Calculated properties

Formula	Space group	System	Functional	Result	measured
PtAlO$_{2}$	P6$_{3}$/mmc, no. 194	-	r2SCAN	ΔE$_{f}$ -2.2 eV per atom	-
LiAl(CN$_{2}$)$_{2}$	C2/m, no. 12	-	r2SCAN	electronic contribution to the dielectric constant 3.43; frequency of the lowest Γ-point optical mode 192 1/cm; highest optical phonon frequency for q → 0 including the nonanalytic term 2311 1/cm	-
Mg2Pt	P4/mmm	-	r2SCAN	D$_{calc}$ 6.72 g/cm3; atomisation energy per atom 3.72 eV per atom; density of states at the Fermi energy 0.303 per eV per atom	-
wolframite-type NiMoO$_{4}$	-	-	r2SCAN+U	largest atomic magnetic moment 1.69 μB; spontaneous magnetization 0.00 T; energy gain of the FM state over the most stable alternative spin configuration -10 meV per magnetic atom	NiMoO4 (C2/m): ordered moment = 1.62 μB (for Ni, 1.5 K, neutron powder diffraction)
CsSnBr2Cl	Pmc21	-	r2SCAN+rVV10	maximum eigenvalue of the hole effective-mass tensor 0.19 mₑ; VB1–VB2 splitting at the VBM 1.74 eV; minimum interband spacing to the next-higher band over near-edge electron states 0.29 eV; smallest separation ΔE$_{min}$ to the next band for near-edge hole states 1.61 eV; magnitude of the exchange splitting of the conduction band edge 0.00 eV; splitting between the spin-up and spin-down valence band maxima 0.00 eV	-
CaPtAs	I4$_{1}$md, no. 109	-	PBEsol, fully quasi-harmonic	average linear CTE at 300 K from full quasi-harmonic PBEsol calculations 12.2 ppm/°C	-
SrPtAl$_{2}$Si	I4mm, no. 107	-	r2SCAN	D$_{calc}$ 6.17 g/cm3; energy above the convex hull of competing phases -13 meV per atom; atomisation energy per atom 4.70 eV per atom; density of states at the Fermi energy 0.35 per eV per atom	-
Cs$_{2}$KAsF$_{6}$	Fm$\bar{3}$m, no. 225	-	r2SCAN+rVV10	calculated minimum direct band gap 5.08 eV	-
BN	P$\bar{6}$m2, no. 187	-	optB86b-vdW	volume per atom 10 Å³ per atom	BN (F-43m): volume = 5.91 Å³/atom (diffraction)
KSr$_{3}$Cu$_{4}$	P$\bar{6}$m2, no. 187	-	r2SCAN	300 K resistivity of 8-nm-wide square nanowires calculated with the r²SCAN functional 27.1 μΩ-cm	-
KNaTi2O5	Cm	-	r2SCAN+rVV10	static dielectric constant 10	-
orthorhombic HCl	-	-	LDA	TDDFT absorption depth at 30.4 nm 355.9 nm; TDDFT absorption depth at 58.4 nm 12.8 nm; TD-DFT reflectivity R at λ = 30.4 nm 0.22 %; TD-DFT reflectivity R at λ = 58.4 nm 5.9 %; attenuation length at λ = 30.4 nm normalized to its value at λ = 58.4 nm 27.7	-
paraelectric SbSI	-	-	HSE06	calculated band-gap energy 2.2 eV	band gap = 1.9 eV (powder, room-temperature diffuse reflectance)
Sb$_{2}$O$_{3}$	P4$_{2}$/nmc, no. 137	-	r2SCAN+rVV10	magnetic moment 0.0 μB/atom	-
ZrV$_{3}$H$_{4}$	R$\bar{3}$m, no. 166	NSP calculation	r2SCAN	volume per atom 9 Å³ per atom	-
SnP$_{2}$S$_{6}$	R3, no. 146	-	r2SCAN	VB1–VB2 splitting at the VBM 0.09 eV; min[E$_{CB2}$(k) − E$_{CB1}$(k)] for k near the CBM 2.25 eV; smallest separation ΔE$_{min}$ to the next band for near-edge hole states 0.02 eV	-
As2Ni2Tb	P4/nmm, no. 129	-	PBEsol, Reuss's bound at 300 K	bulk modulus in the Reuss approximation at 300 K calculated with the PBEsol functional 132.9 GPa	-
BaHgO$_{2}$	P$\bar{6}$m2, no. 187	-	HSE06, of the electrons alone, at long wavelengths	birefringence 0.310; refractive index n 1.833	-
Cs$_{2}$HfO$_{3}$	Cmcm, no. 63	-	r2SCAN, of the electrons alone, at long wavelengths	birefringence 0.021; refractive index n 1.701	-
CsRh$_{2}$Bi$_{2}$	I4/mmm, no. 139	-	r2SCAN	D$_{calc}$ 8.53 g/cm3; energy above the convex hull of competing phases -37 meV per atom; atomisation energy per atom 3.55 eV per atom; density of states at the Fermi energy 0.33 per eV per atom	-
ZrO2	P-43m	-	HSE06	calculated minimum direct band gap 5.82 eV	ZrO2 (monoclinic, P21/c): smallest direct gap = 5.3 eV (electron energy loss spectroscopy)
CsLaGeTe4	P21	-	r2SCAN	potential well depth ΔE of the polar state 13.7 meV per atom; energy barrier for polarization reversal 13.7 meV per atom	-
pyrochlore La$_{2}$Sn$_{2}$O$_{7}$	-	-	r2SCAN, of the electrons alone, at long wavelengths	refractive index n 2.047; birefringence 0.000	-
LiNb$_{2}$O$_{4}$Br$_{3}$	Cmm2, no. 35	-	r2SCAN+rVV10	volume per atom 18 Å³ per atom	-